DFT results

At the rev-vdW-DF2 level, rhombohedral PbGe₆Se₃Te₄ (space group R3m, No. 160) shows a V/N of 26.3 Å^3/atom.

According to Tersoff (force field), BeO (space group P42/mnm) has a V/N of 7.9 Å^3/atom. Measurements on it find a volume of 6.97 Å³/atom (diffraction).

According to PBEsol, CoV (space group Pm-3m) (-0.5% uniaxial strain along [110]) has a V/N of 11.6 Å^3/atom.

At the PBEsol level, trigonal K₂AlF₆ (space group P-3m1, No. 164) (at 20 GPa) shows a V/N of 10.4 Å^3/atom.

According to r2SCAN, Rh3Ni3Ru2Al8 (space group P4/mmm) (P4/mmm order with 50% unlike pairs) has a V/N of 12.7 Å^3/atom.

At the MACE-MPA-0 (machine-learned potential) level, monoclinic Ag₂ZnSiS₄ (space group Pc, No. 7) (+1.5% uniaxial strain along [001]) shows a V/N of 21.6 Å^3/atom.

At the r2SCAN+D3(BJ)-ATM level, C11H24Cl6Ga2Te2 (space group P-1) (remark: doubtful: the cell isn't fully relaxed) shows a V/N of 13.1 Å^3/atom.

According to SevenNet-0 (machine-learned potential), SrCd5Bi4 (space group P-3m1) (-1% uniaxial strain along [11-20]) (remark: doubtful: the cells may differ in a second way, such as a distortion that only some of them made, so their differences needn't come from the stated change) has a V/N of 32.6 Å^3/atom.

At the r2SCAN+rVV10 level, triclinic C₆Al₂Cl₁₀N₂S₄ (space group P-1, No. 2) (at 1.5 GPa) shows a V/N of 19.8 Å^3/atom. In the lab, C6Al2Cl10N2S4 (P-1) at ambient pressure shows a volume of 22.63 Å³/atom (293 K, diffraction).

At the HSE06 level, tetragonal Sr₂CaRuO₆ (space group I4/m, No. 87) (-2.4% biaxial strain in the (001) plane) shows a V/N of 13.0 Å^3/atom.

At the PET-OMAD-S (machine-learned potential) level, orthorhombic Ti₂MoGe₂Si₄ (space group C222, No. 21) shows a V/N of 14.1 Å^3/atom.

According to r2SCAN, orthorhombic WAlO₄ (space group Cmmm, No. 65) (+0.75% uniaxial strain along [010]) has a V/N of 9.9 Å^3/atom. In the lab, unstrained WAlO4 (C2/m) shows a volume of 9.78 Å³/atom (diffraction).